Calculated properties

[SevenNet-0 (machine-learned potential)] Cs2Cd2Br3F3 in R-3m: lowest optical phonon at the zone centre (negative if imaginary) = -38.94 cm⁻¹
[MACE-MPA-0 (machine-learned potential)] copper oxide CuO2 in Fd-3m: volume = 11.6 Å³ per atom [experiment: CuO2 (Fmmm): volume 18.93 Å³/atom (diffraction)]